Computed values

- beta-cadmium diphosphide: PBE0 calculated Eg (direct) 2.97 eV; vs experiment: band gap 2.02 eV (single crystal, 293 K)
- orthorhombic Ag8GeS6 in Pna21, on the r2SCAN structure: G0W0@r2SCAN calculated Eg (direct) 1.50 eV; vs experiment: band gap 1.39 eV (single crystal, photocurrent quantum yield spectra)
- hexagonal La3CuGeSe7 in P63: LAK enthalpy of formation -1.58 eV atom⁻¹
- hcp elemental cadmium in P63/mmc: OFR2 volume per atom 21.3 Å^3/atom; vs experiment: volume 21.59 Å³/atom (diffraction)
- bixbyite-type dithulium trisulfide, on the r2SCAN structure: HISS (remark: 4f levels left out) calculated Eg 3.65 eV; vs experiment: Tm2S3 (cubic): band gap 2.43 eV
- KI in Fm-3m: r2SCAN, corrected for spin-orbit coupling enthalpy of formation -1.70 eV atom⁻¹; vs experiment: formation enthalpy -78.3 kcal/mol, or -1.7 eV/atom (NaCl type, 298 K)
- beta-AgI in P63mc, on the r2SCAN+rVV10 structure: r2SCANh calculated Eg 2.51 eV; vs experiment: band gap 2.8 eV
- BeTe in F-43m, on the r2SCAN structure: r2SCAN with independent particles and HSE06's gap ε_inf 6.69; vs experiment: electronic permittivity 6.9
- cubic TiFe in Pm-3m: vdW-DF2 single-crystal elastic constant C33 344 GPa, single-crystal elastic constant C44 68.3 GPa, single-crystal elastic constant C66 68.3 GPa; vs experiment: C44 74.9 GPa (B2 (CsCl type), ultrasonic resonance and velocity)
- cubic GaV4Se8: revPBE+D3 magnetic moment per atom 0.38 μ_B/atom; vs experiment: GaV4Se8 (rhombohedral distorted lacunar spinel, R3m): saturation moment per atom 0.06538 μB (1.8 K, SQUID magnetometry)
- Pb5(PO4)3Cl in P63/m: revPBE a 10.379 Å, c lattice constant 7.478 Å; vs experiment: a = 9.976, c = 7.351 Å (diffraction)
- alpha-titanium: vdW-DF3-opt2 single-crystal elastic constant C33 194 GPa, single-crystal elastic constant C44 41.1 GPa, single-crystal elastic constant C66 48.3 GPa; vs experiment: C33 181 GPa (hcp alpha, single crystal, ultrasonic), C44 46.7 GPa (hcp, single crystal, 298 K), C66 35 GPa (hcp)